Q: What does PET-MAD-S 1.6 (machine-learned potential) give for open-framework Si (Si24) (space group Cmcm) (at 6 GPa)?
A: The mean atomic volume is 20.4 Å³/atom.
Measurements on Si (Fd-3m) at ambient pressure find a volume of 20.02 Å³/atom (diffraction).